MgF2 (space group Pbcn) by SevenNet-l3i5 (machine-learned potential) → volume per atom 11.2 Å³ per atom [experiment: MgF2 (P42/mnm): volume 10.73 Å³/atom (diffraction)]
FeSi2 (space group P4/mmm) by r2SCAN+SOC → mean density of states in a window of roughly ±0.4 eV centred on EF 0.386 states/eV per atom
ordered MoTe1.5S0.5 (space group Cm) by r2SCAN+rVV10 → ΔHf -0.47 eV atom⁻¹
MgNiO3 (space group Pnma), (001) surface, 7.3 Å film by r²SCAN → mean nearest-neighbour distance 1.867 Å, z_max − z_min of the slab's atomic positions 6.522 Å, smallest interatomic separation 1.766 Å
Ag3Sc2(110) (space group I4/mmm), slab thickness = 9.8 Å by OFR2 → WF 3.91 eV
ZrTe (space group P-6m2), Sc substituting for Zr, 1 in 18 by HSE06 → mean density of states in a window of roughly ±0.4 eV centred on EF 0.177 states/eV per atom
BiInO3 (bismuth indate) (space group R3c) by HSE06 → length of lattice vector a 5.862 Å, cell length c 14.76 Å, crystal density 8.432 g/cm3, mean nearest-neighbour distance 2.134 Å, smallest interatomic separation 2.115 Å
Fe2NiPt (space group I4/mmm) by BEEF-vdW (remark: doubtful: it includes the strain energy of another functional's geometry) → ΔHf -0.16 eV atom⁻¹
Ag5InSr (space group I-4m2) by PBEsol → mean density of states in a window of roughly ±0.2 eV centred on EF 0.365 states/eV per atom, Hill-averaged shear modulus GH 23.54 GPa, modulus of elasticity (Hill average) 64.15 GPa, single-crystal elastic constant C11 110.1 GPa, single-crystal elastic constant C12 66.99 GPa, single-crystal elastic constant C13 51.18 GPa
K3YCl6 (space group R-3), Se substituting for Cl, 1 in 24 by r²SCAN → total magnetization of the cell 1 μ_B, largest atomic spin magnetic moment 0.689 μ_B
wolframite-type magnesium molybdate, Ga substitutional on Mo, substitution level 1/4 by r2SCAN+D3(BJ) (remark: doubtful: it includes the strain energy of another functional's geometry) → substitutional energy 7.37 eV
In2B2PAs3 (space group Cm), (010) surface, 9.3 Å film by r²SCAN → electron affinity χ 3.96 eV